Calculated properties

rhombohedral SrNa$_2$GeS$_4$ (R3c) was studied in HSE06, where its lattice parameter along the a axis equals 23.763 Å and its c-axis lattice parameter equals 6.964 Å. In the lab, it shows a = 23.543, c = 6.946 Å (296 K, diffraction).

Within LAK, monoclinic Sn$_2$K$_2$S$_5$ (C2/c) is found to have an average volume per atom of 27.1 Å3/atom.

Within B3LYP, SrGa2S4 (Fddd) is found to have a calculated smallest direct gap of 4.28 eV.

antifluorite SnMg$_2$ was studied in vdW-DF3-opt2, where its formation energy equals -0.22 eV/atom. Experiment gives it a formation enthalpy of -74 kJ/mol, or -0.256 eV/atom (fluorite structure, relative to gray tin).

monoclinic Zn$_2$MoO$_7$Te (P2$_1$) was studied in PBE0, where its average volume per atom equals 14.6 Å3/atom. When it is measured, the volume is 14.14 Å³/atom (293 K, diffraction).

α-MoNa$_2$O$_4$ was studied in rVV10, where its lattice parameter along the a axis equals 9.120 Å. As measured, MoNa2O4 (Fd-3m) has a = 9.12 Å (spinel).

Within rVV10, LiGdF4 (I41/a) is found to have a B$_0$ of 81 GPa. Measurements on LiGdF4 (I41/a) find a bulk modulus of 76 GPa (Birch-Murnaghan fit).

monoclinic EuK$_2$GeSe$_5$ (P2$_1$/c) was studied in r2SCANh, where its lattice parameter along the a axis equals 11.827 Å, its lattice constant b equals 10.015 Å, its c-axis lattice parameter equals 8.922 Å and its lattice angle β equals 91.13 deg.